1. NbPd₃Zn₂ (110) surface (space group P4/mmm), d_slab = 4.0 Å: HSE06 (remark: doubtful: it includes the strain energy of another functional's geometry) surface energy per unit area 1.69 J/m^2
2. Ca4FeO5 (space group I4/m), (100) surface, 11.0 Å film: MACE-MPA-0 (machine-learned potential) surface energy per unit area 0.95 J/m^2
3. Y₃Cu₂ (110) surface (space group Cmmm), d_slab = 4.2 Å: r2SCAN surface energy per unit area 1.28 J/m^2
4. KAuCl₂ (100) surface (space group C2/m), d_slab = 12.2 Å: WC (remark: doubtful: it includes the strain energy of another functional's geometry) surface energy per unit area 0.06 J/m^2
5. CaLaAgTe₃ (110) surface (space group P2₁/m), d_slab = 7.7 Å: optB86b-vdW (remark: doubtful: it includes the strain energy of another functional's geometry) surface energy per unit area 0.69 J/m^2
6. CaMgCu (100) surface (space group P4/nmm), d_slab = 16.9 Å: r2SCAN surface energy per unit area 0.82 J/m^2
7. Ta₂Co₂AlSb (110) surface (space group I-42d), d_slab = 8.2 Å: optPBE-vdW (remark: doubtful: it includes the strain energy of another functional's geometry) surface energy per unit area 2.33 J/m^2
8. LiTlZnSe₂ (010) surface (space group C2/m), d_slab = 8.3 Å: MACE-MPA-0 (machine-learned potential) surface energy per unit area 0.27 J/m^2
9. cubic magnesium silicide (311) surface, d_slab = 5.7 Å: PBEsol surface energy per unit area 1.25 J/m^2
10. AlB₃N₄ (11-20) surface (space group R3m), d_slab = 5.4 Å: r2SCAN surface energy per unit area 0.37 J/m^2
11. La₃Ir₂PtSn₃ (10-10) surface (space group P-62m), d_slab = 6.5 Å: r²SCAN+SOC (remark: doubtful: it includes the strain energy of another functional's geometry) surface energy per unit area 1.12 J/m^2
12. Ba₂YO₃F (100) surface (space group P4/nmm), d_slab = 8.7 Å: r²SCAN+D3(BJ) surface energy per unit area 0.80 J/m^2
13. MgSc₄Ag₅ (110) surface (space group P4/mmm), d_slab = 9.4 Å: PBEsol surface energy per unit area 1.19 J/m^2
14. Bi₂Te₂Se (010) surface (space group P2₁/m), d_slab = 8.7 Å: HSE12s (remark: doubtful: it includes the strain energy of another functional's geometry) surface energy per unit area 0.18 J/m^2
15. MgCdTe₂ (010) surface (space group C2/m), d_slab = 10.5 Å: PET-MAD-S 1.6 (machine-learned potential) surface energy per unit area 0.51 J/m^2
16. Sc₄Ru₃Ga (10-10) surface (space group R-3m), d_slab = 6.5 Å: rMS-RPBEl (remark: doubtful: it includes the strain energy of another functional's geometry) surface energy per unit area 1.97 J/m^2
17. Zr₄RuRh (101) surface (space group P4/mmm), d_slab = 12.5 Å: OFR2 (remark: doubtful: it includes the strain energy of another functional's geometry) surface energy per unit area 2.04 J/m^2
18. Zr₂Co₃Al (10-10) surface (space group P6₃/mmc), d_slab = 8.7 Å: r²SCAN+rVV10 surface energy per unit area 2.73 J/m^2
19. Cd₂HgTe₃ (010) surface (space group Imm2), d_slab = 6.9 Å: r²SCAN+D3(BJ)-ATM surface energy per unit area 0.37 J/m^2
20. CoPdP (100) surface (space group P4/nmm), d_slab = 7.1 Å: r²SCAN+rVV10 surface energy per unit area 2.09 J/m^2
21. RuRhPt₂Al₄ (110) surface (space group P4mm), d_slab = 8.7 Å: r2SCAN surface energy per unit area 1.59 J/m^2
22. Co₂Pt₂Ni₃ (11-20) surface (space group R3m), d_slab = 6.5 Å: SevenNet-l3i5 (machine-learned potential) surface energy per unit area 2.07 J/m^2
23. LaCrF6 (space group Fm-3m), (001) surface, 8.4 Å film: HSE06 surface energy per unit area 0.53 J/m^2
24. MgTiZn₂ (110) surface (space group Fm-3m), d_slab = 11.1 Å: HSE12 (remark: doubtful: it includes the strain energy of another functional's geometry) surface energy per unit area 1.21 J/m^2
25. Mg₃Y₃CuGe₂ (10-10) surface (space group P-62m), d_slab = 6.2 Å: PET-MAD-S 1.6 (machine-learned potential) surface energy per unit area 1.35 J/m^2
26. Sr₃CoC₃N₃ (0001) surface (space group P6₃/m), d_slab = 10.7 Å: HSE06 surface energy per unit area 0.64 J/m^2
27. Co₃Pd (0001) surface (space group P6₃/mmc), d_slab = 8.2 Å: MACE-MPA-0 (machine-learned potential) surface energy per unit area 1.83 J/m^2
28. BaPdInSn₂ (100) surface (space group I4mm), d_slab = 7.3 Å: r²SCAN+SOC (remark: doubtful: it includes the strain energy of another functional's geometry) surface energy per unit area 0.68 J/m^2
29. Ba₂Pd₆CuP (11-20) surface (space group R-3m), d_slab = 6.8 Å: HSEsol (remark: doubtful: it includes the strain energy of another functional's geometry) surface energy per unit area 0.87 J/m^2
30. Pt (space group Fm-3m), (311) surface, 9.5 Å film: SevenNet-l3i5 (machine-learned potential) surface energy per unit area 1.41 J/m^2 [expt.: Pt (Fm-3m): mean surface energy 2.49 J/m² (by extrapolating the liquid's surface tension to 0 K)]
31. RhPtGe₂ (010) surface (space group Pmn2₁), d_slab = 16.6 Å: LDA (remark: doubtful: it includes the strain energy of another functional's geometry) surface energy per unit area 2.26 J/m^2
32. ScMn2Ga4 (space group I4/mmm), (101) surface, 11.9 Å film: SOGGA (remark: doubtful: it includes the strain energy of another functional's geometry) surface energy per unit area 1.69 J/m^2